Simulation summary

Crystal & Space group & System & measured & Theory & Theoretical bandgap energy [eV] \\
\hline
cubic YRuRhSn intermetallic & F$\bar{4}$3m, cubic & (110) facet, 4.6 Å slab & - & DFT (r2SCAN) & 0.00 \\
BeAg2SnS4(100) slab & I-4, no. 82 & 5.6 Å film & - & hybrid DFT (HSE06) & 2.86 \\
rhombohedral BaCu intermetallic & R$\bar{3}$m, rhombohedral & (11$\bar{2}$0) facet, 4.4 Å slab & - & DFT-PBEsol & 0.00 \\
HfZr2TiN4 & P3m1 & - & - & hybrid DFT (HSE06) & 0.00 \\
Y2NiF8 & C2/m & - & - & HSE03 & 5.91 \\
hexagonal strontium cobalt copper phosphide Sr$_{2}$CoCuP$_{2}$(11$\bar{2}$0) & P$\bar{6}$m2, hexagonal & 5.9 Å slab & - & HSE12s & 0.83 \\
tetragonal NiAu$_{3}$ intermetallic & P4/mmm, tetragonal & (110) facet, 4.1 Å slab & - & hybrid DFT (HSE06) & 0.00 \\
tetragonal Al$_{2}$BAs$_{3}$(100) & I$\bar{4}$m2, tetragonal & 9.4 Å slab & - & hybrid DFT (HSE06) & 0.43 \\
TlSe-type KInS$_{2}$ & I4/mcm, tetragonal & - & - & DFT (LDA) & 2.00 \\
orthorhombic barium strontium cadmium arsenide BaSrCdAs$_{2}$(010) & Cmc2$_{1}$, orthorhombic & 8.7 Å slab & - & GW (G0W0 from r2SCAN) & 1.58 \\
tetragonal copper vanadium sulfide Cu$_{2}$VS$_{4}$ & P$\bar{4}$2m, tetragonal & 2D sheet, 1L & - & optB86b-vdW & 0.00 \\
tetragonal Zr$_{2}$Ir intermetallic & I4/mcm, tetragonal & (101) facet, 4.3 Å slab & bulk Zr2Ir (I4/mcm): band gap = 0 eV (a metal, no gap) & DFT (LDA) & 0.00 \\
monoclinic zirconium telluride Zr$_{2}$Te & C2/m, monoclinic & - & - & r2SCAN+D3(BJ) & 0.00 \\
orthorhombic lanthanum chromium sulfide LaCrS$_{3}$(001) & Pnma, orthorhombic & 6.5 Å slab & - & DFT-PBEsol & 0.52 \\
rhombohedral Ru$_{5}$Ni intermetallic & R32, rhombohedral & (10$\bar{1}$0) facet, 4.0 Å slab & - & hybrid DFT (HSE06) & 0.00 \\
Hf2ZrC2N & P3m1 & (11-20) surface, 8.1 Å film & - & DFT (LDA) & 0.00 \\